First-principles data

monoclinic Co5 Ir2 (C2/m) was studied in DFT-r2SCAN, where its cell volume per atom equals 12.2 A^3/atom.

Within MACE-MPA-0 (machine-learned potential), HfFePtAl (F-43m) is found to have a cell volume per atom of 15.0 A^3/atom.

CsSe3 (P-1) was studied in PET-OMat-S (machine-learned potential), where its cell volume per atom equals 39.0 A^3/atom.

tetragonal Ag1 Ba2 Cu1 Sb2 Sr2 (P4̄m2) was studied in vdW-DF2, where its cell volume per atom equals 36.2 A^3/atom.

Within DFT-PBEsol, NbCrN (P4/nmm) is found to have a cell volume per atom of 10.9 A^3/atom. As measured, it has a volume of 11.36 Å³/atom (diffraction).

tetragonal As2 Ba1 Ni1 V1 (I4̄m2) was studied in DFT-r2SCAN, where its cell volume per atom equals 21.2 A^3/atom.

Be2Ge2PSb3 (C2) was studied in MACE-MPA-0+D3(BJ) (machine-learned potential), where its cell volume per atom equals 22.7 A^3/atom.

monoclinic Ag1 Al1 O8 S1 Se1 (Cm) was studied in DFT-r2SCAN, where its cell volume per atom equals 12.5 A^3/atom.

hafnon (HfSiO₄) was studied in DFT-PBEsol, where its cell volume per atom equals 10.8 A^3/atom. In experiments on it, the volume is 10.73 Å³/atom (diffraction).

monoclinic Ca4 Mg1 Nb1 O6 (C2/m) was studied in DFT-r2SCAN, where its cell volume per atom equals 12.6 A^3/atom.

hexagonal C2 S1 Se1 Ti4 (P6̄m2) was studied in PET-OMat-S (machine-learned potential), where its cell volume per atom equals 13.0 A^3/atom.

Cu3Au-type VPt₃ was studied in PET-OMat-S (machine-learned potential), where its cell volume per atom equals 15.0 A^3/atom. Experiment gives VPt3 (Pm-3m) a volume of 14.49 Å³/atom (diffraction).

Within DFT-r2SCAN, tetragonal Al1 Ga1 In1 Te4 (I4̄) (remark: doubtful: it relaxed to a cell whose proportions differ from the given one's by over 8%) is found to have a cell volume per atom of 34.6 A^3/atom.

monoclinic Ag1 O2 Pd1 (P2/m) was studied in DFT-r2SCAN, where its cell volume per atom equals 13.2 A^3/atom.

Within DFT-HSE06, tetragonal Al2 Nb1 Ni8 Ta1 (P4̄m2) is found to have a cell volume per atom of 12.1 A^3/atom.

orthorhombic Ge1 O4 Si1 (Cmmm) was studied in DFT (LDA), where its cell volume per atom equals 8.4 A^3/atom.